C18H12ClN3O3 (space group P-1), at 2 GPa by DSH -> theoretical electronic band gap 3.86 eV
Ag2Al2S3Te (space group C2), +0.8% uniaxial strain along [001] by evGW0@r²SCAN -> theoretical electronic band gap 2.90 eV
RbCrSe2 (space group R-3m), ferromagnetic alignment by r²SCAN -> theoretical electronic band gap 1.25 eV
Fe2Ni9As (space group P4/mmm), at 5 GPa by PBEsol+DMFT -> theoretical electronic band gap 0.00 eV
W3TiSe8 (space group P-6m2) by PBEsol+DMFT -> theoretical electronic band gap 0.00 eV
hcp Al (space group P63/mmc) by HSEsol -> theoretical electronic band gap 0.00 eV; vs experiment: Al (phase not stated): band gap = 0 eV (a metal, no gap)
C6H4BClF3AsO2 (space group C2/c) by N12-SX -> theoretical electronic band gap 3.77 eV
C12H12N2Te2 (space group P-1), at 1 GPa by HSE06+D3 -> theoretical electronic band gap 2.12 eV
Sb4Te2S (space group R-3m) by vdW-DF3-opt2 -> theoretical electronic band gap 0.00 eV
LaGaO3 (lanthanum gallate) (space group Imma) by GGA-PBEsol -> theoretical electronic band gap 3.47 eV; vs experiment: LaGaO3 (Pnma): band gap = 4.4 eV
VNbMoRu3 (space group P4mm) by r²SCAN -> theoretical electronic band gap 0.00 eV
Al3Mo2Cu (space group P4/mmm), (001) in-plane biaxial strain of -2% by r²SCAN -> theoretical electronic band gap 0.00 eV
cubic magnesium silicide by HSE -> theoretical electronic band gap 0.64 eV; vs experiment: band gap = 0.77 eV (antifluorite, 0 K, indirect)
K3LuH2F4 (space group C2/m) by HSE -> theoretical electronic band gap 5.54 eV
Ta2MoO8 (space group Cmm2), +2.4% biaxial strain parallel to (100), zero out-of-plane strain by r²SCAN -> theoretical electronic band gap 1.47 eV
Hf2RuIr (space group Fm-3m) by r²SCAN -> theoretical electronic band gap 0.00 eV
tetragonal dimolybdenum nitride, uniaxial strain ∥ [110]: +2.4% by GGA-PBEsol -> theoretical electronic band gap 0.00 eV; vs experiment: unstrained Mo2N (phase not stated): band gap = 0 eV (a metal, no gap)
Si3Ge4 (space group C2/m), at 2 GPa by vdW-DF -> theoretical electronic band gap 0.78 eV
AlCuS2 (space group R-3m), fixed ScCuS2 cell by B1WC -> theoretical electronic band gap 2.75 eV; vs experiment: unstrained AlCuS2 (I-42d): band gap = 3.49 eV (300 K, optical)
Ga4N2PSb (space group Cm) by r²SCAN+rVV10 -> theoretical electronic band gap 0.00 eV
AgH4C2N3Te2 (space group P21/c) by DFT-LDA -> theoretical electronic band gap 2.10 eV
Cu4ZnCdGe2S2Se6 (space group Cm), at 4.5 GPa by GGA-PBEsol (remark: doubtful: the gap is so narrow that the bands may be crossed or inverted) -> theoretical electronic band gap 0.08 eV
ordered Mg0.125Zn0.875O (space group Cm) by HSE06@PBE -> theoretical electronic band gap 2.86 eV
Na2O (disodium oxide) (space group Fd-3m), (111) in-plane biaxial strain of +1% by HSE -> theoretical electronic band gap 2.28 eV